Simulation summary

| Formula | Space group | observed | Theory | Result |
|---|---|---|---|---|
| orthorhombic YOsSi | No. 62 | - | Eliashberg theory (on r2SCAN's linear response, with PBEsol's spin-orbit correction) | Sommerfeld constant from r2SCAN with any spin-orbit coupling correction included 12.71 mJ/(mol K²); anisotropic Migdal–Eliashberg critical temperature Tc (r²SCAN, SOC-corrected where applicable) 6.7 K; λe-ph 0.78; isotropic Migdal–Eliashberg critical temperature 6.2 K; relative spread of the superconducting gap over the Fermi surface (r2SCAN, with any SOC correction) 13 %; clean-limit London penetration depth (r2SCAN, with any spin-orbit correction) 99 nm |
| triclinic Mg₉V₁₀O₂₄ | No. 2 | - | r2SCAN+U | magnetic moment per atom 0.00 μB per atom |
| triclinic Ga₂Si₂O₇ | No. 2 | - | r2SCAN | magnetic moment per atom 0.00 μB per atom |
| monoclinic AgInTeSe | No. 9 | - | AMSET without the carriers' screening of phonons (r2SCAN's bands fitted to HSE06's, with spin-orbit coupling) | AMSET hole drift mobility at T = 600 K 28 cm²/(V s); AMSET power factor S²σ at optimal hole doping at 600 K 12.6 μW/(cm K²); Seebeck coefficient calculated with AMSET at 600 K and a hole concentration of 10¹⁹ cm⁻³ 364 μV/K; dimensionless figure of merit at 600 K, optimized over hole concentration, for an assumed phonon thermal conductivity 0.49; AMSET-calculated p-type mobility at 600 K along the axis with the second-highest mobility 24 cm²/(V s); inverse hole lifetime due to polar phonons in the impurity-free crystal at 600 K 89.1 per ps |
| monoclinic V₅O₁₂ | No. 14 | - | r2SCAN+U with the gap of HSE06, with independent particles | film extinction coefficient at 365 nm 0.11; thin-film refractive index (n) at λ = 365 nm 2.83 |
| orthorhombic Pt₂AlO₆ | No. 58 | - | r2SCAN | mass per unit volume 9.11 g/cm^3; ΔE vs. competing phases 60 meV atom⁻¹; E_coh 4.83 eV atom⁻¹; Fermi-level density of states 0.41 per eV per atom |
| tetragonal TaV₂C | No. 129 | - | PBEsol | formation enthalpy -0.39 eV atom⁻¹ |
| rock-salt MnO | Fm-3m | electronic permittivity 4.95 (experimental column of Table I) | HSE06 with independent particles | Abbe number from the HSE06 band structure 27.4; ε∞ (HSE06-IPA) 4.16; α at 193 nm based on the HSE06 electronic structure 35.15 per μm |